Calculated properties

* B3 MgO: DD-r2SCANH computed minimum direct band gap 7.093 eV; vs experiment: MgO (Fm-3m): band gap = 7.8 eV
* MgSc2GeO6 [#146], with the lattice vectors of MgSc2SnO6: r2SCAN meta-GGA computed minimum direct band gap 4.501 eV